Simulation summary

## Ir$_{3}$TiO$_{8}$ (P2/m), +1% uniaxial strain along [001]
vdW-DF2 results
density of states within about 0.4 eV of the Fermi energy: 0.456 states/eV per atom
ΔE vs. the undeformed cell: 0.391 meV atom⁻¹
σ$_{uniaxial}$ (tensile > 0): 0.996 GPa

## CoNi2Al3 (P4/mmm), +4.5% shear strain between [100] and [001]
r2SCAN+rVV10 results
density of states within about 0.2 eV of the Fermi energy: 0.437 states/eV per atom

## Ti$_{5}$C$_{2}$N$_{3}$ (I4/mmm), +0.5% biaxial strain in the (110) plane
revTPSS results
calculated E$_{g}$: 0.00 eV

## SrSnO3 (P4/mbm), -2.25% biaxial strain in the (001) plane
rigid-ion Morse (force field) results
ΔE vs. the undeformed cell: 11.90 meV atom⁻¹
average in-plane stress (σ$_{xx}$ + σ$_{yy}$)/2 (tensile > 0): -6.619 GPa

## NbP (niobium phosphide) (I4$_{1}$md), at 4 GPa
HSE06 results
remark: doubtful: the step to a band edge, which was taken from another method's bands, may not hold here
calculated E$_{g}$: 0.00 eV
measured: NbP (I41md) at ambient pressure: band gap = 0 eV (a metal, no gap)

## SnTaSe$_{4}$ (P-3m1)
PBE+D3(BJ) results
unit-cell edge length a: 3.648 angstrom
c-axis length: 12.15 angstrom
mass per unit volume: 7.302 g/cm^3
average nearest-neighbour interatomic distance: 2.656 angstrom
distance from tantalum to the closest atom in its first coordination shell: 2.632 angstrom
longest Ta bond length in the first coordination shell: 2.632 angstrom

## Sn$_{2}$Ni$_{3}$Cu$_{2}$ (Cm), +1.2% biaxial strain in the (100) plane
PBE results
longest Sn bond length in the first coordination shell: 3.083 angstrom
lattice strain perpendicular to the (100) planes: -2.144 %

## ErTaO$_{4}$ (erbium tantalate) (I-4m2)
PBE results
mass per unit volume: 7.650 g/cm^3
average nearest-neighbour interatomic distance: 2.026 angstrom
unit-cell edge length a: 4.018 angstrom
c-axis length: 11.08 angstrom
average Ta-site bond length (6 nearest neighbors): 2.012 angstrom

## V (vanadium) (Im-3m)
CHGNet 0.3.0 (machine-learned potential) results
shear modulus (VRH average): 47.02 GPa
Hill-averaged Young's modulus: 128.6 GPa
c$_{11}$: 231.6 GPa
c$_{12}$: 126.0 GPa
c$_{44}$: 43.52 GPa
Voigt-Reuss-Hill Poisson ratio ν$_{VRH}$: 0.367
measured: shear modulus = 46.4 GPa, Young's modulus = 131 GPa (bcc, average modulus), C11 = 228 GPa (single crystal), C12 = 120 GPa (298 K, ultrasonic pulse superposition), C44 = 42.5 GPa (single crystal, 293 K, ultrasonic), Poisson's ratio = 0.35 (bcc, 298 K)

## B$_{4}$N$_{2}$AsP (P1), -1% uniaxial strain along [001]
r2SCAN+rVV10 results
density of states within about 0.2 eV of the Fermi energy: 0.113 states/eV per atom

## ordered Cd$_{0.5}$Hg$_{0.5}$S$_{0.5}$Te$_{0.5}$ (P3m1)
PBE results
lowest zone-centre optic mode frequency (negative when imaginary): 21.20 cm⁻¹

## TiSi (Cmmm)
PBEsol results
longest Ti bond length in the first coordination shell: 2.796 angstrom

## rocksalt hafnium nitride (Fm-3m)
SevenNet-0 (machine-learned potential) results
remark: without LO-TO splitting
highest-frequency Γ mode without LO–TO splitting: 346 cm⁻¹

## MoW$_{2}$S$_{5}$Se (Cm), +2% uniaxial strain along [010], other dimensions held
PBE results
remark: doubtful
electron effective mass: 0.64 m₀

## PbSnP2 (R3m)
LDA results
hole effective mass (harmonic mean over directions): 0.383 m₀

## InCu7O4 (C2/m), +0.75% biaxial strain in the (001) plane
r²SCAN results
volume per atom: 14.3 Å³ per atom

## PdPtSi$_{2}$ (Pmn2$_{1}$)
PBE results
density of states within about 0.2 eV of the Fermi energy: 0.273 states/eV per atom

## Ge$_{5}$Si (Imm2)
PET-OMAD-S (machine-learned potential) results
lowest zone-centre optic mode frequency (negative when imaginary): 77.36 cm⁻¹

## LuPtSn2 (P4/mmm)
PET-OMat-S (machine-learned potential) results
lowest zone-centre optic mode frequency (negative when imaginary): 32.30 cm⁻¹

## ordered Si$_{0.5}$Ge$_{0.5}$ (Pmna)
PET-MAD-S 1.6 (machine-learned potential) results
lowest zone-centre optic mode frequency (negative when imaginary): 80.76 cm⁻¹

## MgHfSi2O7 (C2), -1.2% biaxial strain in the (010) plane
r2SCAN+D3(BJ)-ATM results
volume per atom: 11.2 Å³ per atom

## GeBi$_{2}$Te$_{4}$ (R3m)
LDA results
E$_{f}$: -0.15 eV per atom
measured: GeBi2Te4 (R-3m): formation enthalpy = -114 kJ/mol

## NdSmLi$_{2}$ (Fm-3m)
r²SCAN results
E$_{f}$: 0.18 eV per atom

## GaScCuC$_{2}$ (P-4m2)
PBEsol results
E$_{f}$: 0.60 eV per atom

## willemite-II Si3N4 (I-43d), at 6 GPa
TPSS results
volume per atom: 9.4 Å³ per atom
measured: Si3N4 (P63/m) at ambient pressure: volume = 10.39 Å³/atom (200 K, diffraction)

## ordered Sn$_{0.5}$Ge$_{0.5}$Te (Pmn2$_{1}$)
rVV10 results
E$_{f}$: -0.17 eV per atom

## Al$_{2}$O$_{3}$ (aluminum oxide) (R-3), -4.5% biaxial strain in the (0001) plane, other dimensions held
GW (G0W0@PBE) results
calculated direct band gap: 9.533 eV
measured: unstrained Al2O3 (α, R-3c): band gap = 8.8 eV (300 K)

## Ag$_{2}$Na (Fd-3m)
PBE results
remark: without LO-TO splitting
highest-frequency Γ mode without LO–TO splitting: 200 cm⁻¹

## bcc niobium
PBE results
density of states within about 0.2 eV of the Fermi energy: 1.573 states/eV per atom
mean magnitude of the group velocity on the Fermi surface: 5.429 10⁵ m/s

## ordered Zn$_{0.5}$Cd$_{0.25}$Hg$_{0.25}$S (P-42m)
PBE results
electron effective mass: 0.11 m₀

## ordered WS$_{1.25}$Se$_{0.75}$ (P3m1)
PBE+D3(BJ) results
volume per atom: 18.3 Å³ per atom

## vacancy-ordered double perovskite potassium hexachlorotitanate, +1.6% uniaxial strain along [110]
PET-OMAD-S (machine-learned potential) results
ΔE vs. the undeformed cell: 0.395 meV atom⁻¹
σ$_{uniaxial}$ (tensile > 0): 0.291 GPa